formula & space group & case & expt. & theory & remark & calculated band gap [eV] \\
\hline
B1 PbS & - & - & band gap 0.4 eV (bulk) & GW (G₀W₀@PBE) & - & 0.5 \\
S₈Ti₅ & C2/m & +1.2% biaxial strain parallel to (001) & - & GGA-PBEsol & - & 0.0 \\
HfSSe & P3m1 & - & - & HSE & - & 0.9 \\
NbNi₆V & C2/m & +2% uniaxial deformation along [001] & - & GGA-PBE & - & 0.0 \\
InGaAlAs3 & P3m1 & - & - & GW (G₀W₀@PBE) & - & 0.6 \\
AsGa₂In₄P₅ & Pm & -2% biaxial strain parallel to (100) & - & HSE06@PBE & - & 1.0 \\
CsNbO₃ & Amm2 & - & - & PBE0@PBE & - & 6.3 \\
HfO₄Si & C222₁ & with the lattice vectors of GeSiO₄ & unstrained HfO4Si (amorphous): band gap 6.0 eV & GGA-PBE & - & 4.9 \\
Al₂As₃BiGa₂ & Pm & - & - & GGA-PBE & - & 0.0 \\
As₄Hg₂InV & I4̄ & - & - & GGA-PBEsol & - & 0.0 \\
CoCuO₆Sr₂ & P4/mmm & - & - & GGA-PBEsol & - & 0.0 \\
NbMnCoAl & F-43m & - & - & PBEsol0 & doubtful: the step to a band edge, which was taken from another method's bands, may not hold here & 2.0 \\
Fe2CoPd5 & P4/mmm & - & - & GGA-PBEsol & - & 0.0 \\
In2PSb & P3m1 & on the lattice of In2PAs & - & r²SCAN & - & 0.0 \\
O₄Y₂Zn & R3m & -4.5% biaxial strain parallel to (112̄0) & - & GW (G₀W₀@PBE) & - & 3.6 \\
Ge₆Se₅Sn₂Te₃ & Pm & - & - & HSE06@PBE & - & 0.9 \\
Sc2Ge2Te5 & P-3m1 & - & - & SCAN & - & 0.7 \\
ordered Ga₀.₂₅Al₀.₇₅N & P4̄3m & at 12 gigapascals & Ga0.25Al0.75N (alloy, wurtzite, P63mc): band gap 5.25 eV (film, 300 K, deep-UV photoluminescence) & GGA-PBEsol & - & 3.3 \\
GeSi5C5Sn & R3 & +1% biaxial strain in the (0001) plane & - & RPBE & - & 1.5 \\
Mg3Cd2O5 & Immm & - & - & PBE0+D3(BJ) & doubtful: the step to a band edge, which was taken from another method's bands, may not hold here & 3.6 \\
Al₃Cu₃Ni₂ & C2/m & -1.5% biaxial strain parallel to (010) & - & r²SCAN & - & 0.0 \\
ordered InSe₀.₅S₀.₅ & - & 2D slab & - & HSE03 & - & 2.2 \\
Ge₂MgO₆Zn & R3 & +1.5% biaxial strain parallel to (0001) & - & HSE06@PBE & - & 4.6 \\
HfRu₆Si₄Sr & P6/mmm & - & - & revTPSS & - & 0.0 \\